First-principles data

Task: estimate the PBEsol result for the (100) surface of GdMn2Si2 (space group I4/mmm) (3.9 Å film).
Answer: work function Φ 4.15 eV

Q: What does r2SCAN give for RbMnP (space group P4/nmm)?
A: The unit-cell parameter a is 3.821 Å, the lattice parameter c is 11.48 Å, the density ρ is 3.394 g/cc, the mean nearest-neighbor separation is 2.666 Å and the shortest interatomic distance is 2.308 Å.
Experimentally, it has a = 4.266 Å (powder, 12.5 K, neutron diffraction).

Q: What does HSE06 give for CaTeMoO₆ (space group P4̄2₁m)?
A: The threshold energy for strong absorption (10 per micrometer) is 4.422 eV, the reflectivity R(λ = 589 nm) is 13.31 %, the index of refraction at 589 nm is 2.149, the k at 589 nm is 0.000, the index of refraction at 193 nm is 2.229 and the k at 193 nm is 0.810.

Task: estimate the HSE06 result for the Sn_Ge defect in Sc₃ZnAl₃Ge₂ (space group P31m) (1 of 6 replaced).
Answer: density of electronic states g(E) within roughly 0.4 eV on either side of the Fermi level 0.359 states/eV per atom

Task: estimate the r2SCAN result for the neutral Cu_Nb defect in Nb₂Co₃Cu (space group R3̄m) (24-site supercell, all Δμ = 0 relative to the elemental phases) (remark: doubtful: the cells may be in different spin or electronic states, so their differences needn't come from the stated change).
Answer: energy of formation -1.67 eV

Q: What does MS-B86bl give for the Pb_In defect in Mg₂RuIn (space group P6₃/mmc) (1 of 8 replaced) (remark: doubtful: it includes the strain energy of another functional's geometry)?
A: The substitutional energy is 0.34 eV.

Q: What does r2SCAN give for the Ag₂CdGeSe₃Te(0 1 0) surface (space group Cm) (12.6 Å slab)?
A: The surface energy is 0.35 J m-2.

Q: What does PBEsol give for the Hf₂CuZn₆(101̄0) surface (space group P3̄m1) (9.2 Å slab)?
A: The surface energy is 1.57 J m-2.

Q: What does r2SCAN give for MgNi₄O₈ (space group R3̄m) (remark: not the ground state)?
A: The unit-cell parameter a is 5.651 Å and the lattice parameter c is 14.56 Å.

Q: What does HSE06 give for the In₂GaP₂As(1 0 0) surface (space group I4̄m2) (4.1 Å slab)?
A: The surface energy is 0.50 J m-2.

Task: estimate the PBEsol result for the Hf_Nb defect in NbMo₅ (space group C2/m) (1 of 6 replaced) (remark: doubtful).
Answer: substitutional energy 0.06 eV

Q: What does r2SCAN give for the Cd₂SeTe(1 0 0) surface (space group Pmn2₁) (6.7 Å slab)?
A: The valence band maximum below the vacuum level is 5.69 eV.

Task: estimate the HSE06 result for the Ga_Pt defect in A15 Mo₃Pt (1 of 8 replaced).
Answer: substitutional energy -0.51 eV

Task: estimate the LDA result for the neutral V_Pd defect in SrMgPdSi₂ (space group I4̄m2) (25-site supercell, all Δμ = 0 relative to the elemental phases) (remark: doubtful: it includes the strain energy of another functional's geometry).
Answer: energy of formation 2.18 eV

Task: estimate the HSE06 result for the Sc_W defect (next to 2 S and 4 Se) in Ta₂W₂SSe₇ (space group Pm) (1 of 8 replaced).
Answer: density of electronic states g(E) within roughly 0.4 eV on either side of the Fermi level 0.266 states/eV per atom

Q: What does N12 give for the Ti₃Mo₂(0001) surface (space group R3̄m) (18.3 Å slab) (remark: doubtful: it includes the strain energy of another functional's geometry)?
A: The surface energy is 2.52 J m-2.

Q: What does SevenNet-l3i5 (machine-learned potential) give for the neutral Rh_Cr defect in CrRh₇ (space group Fm3̄m) (supercell of 32 atoms, under rhodium-rich conditions)?
A: The energy of formation is 0.08 eV.

Task: estimate the HSE06 result for the neutral V_S defect (3-fold site) in Zr₅S₈ (space group R3̄m) (supercell of 26 atoms, under zirconium-rich conditions) (remark: doubtful: it includes the strain energy of another functional's geometry).
Answer: energy of formation 1.18 eV

Task: estimate the HSE12 result for the Al₂BAs₃(0 1 0) surface (space group Imm2) (22.8 Å slab).
Answer: calculated bandgap 1.52 eV

Q: What does r²SCAN+D3(BJ) give for As4S3O (space group P1) (remark: doubtful: the cell and its end members may not have kept one structure)?
A: The mixing energy relative to AsS and AsO in the C2/m structure is 19.49 meV per atom.

Task: estimate the r2SCAN result for SrIrNiZn (space group R3m).
Answer: unit-cell parameter a 4.232 Å and lattice parameter c 15.65 Å

Task: estimate the HSE06@PBE result for the wurtzite aluminum monophosphide(112̄0) surface (3.9 Å slab).
Answer: calculated bandgap 3.05 eV
In the lab, bulk AlP (zincblende, F-43m) shows a band gap of 2.45 eV (298 K, indirect).

Task: estimate the HSE06 result for the YScGe₂(1 1 0) surface (space group Pmc2₁) (9.4 Å slab).
Answer: work function Φ 2.97 eV

Q: What does r2SCAN give for Ga substituting for B in Sr2Pt6BSb (space group R-3m) (1 in 4)?
A: The unit-cell parameter a is 6.177 Å, the lattice parameter c is 18.35 Å, the average of the 6 shortest interatomic distances from the doping site is 2.448 Å and the ΔV/V (per-atom volumes) is 3.720 %.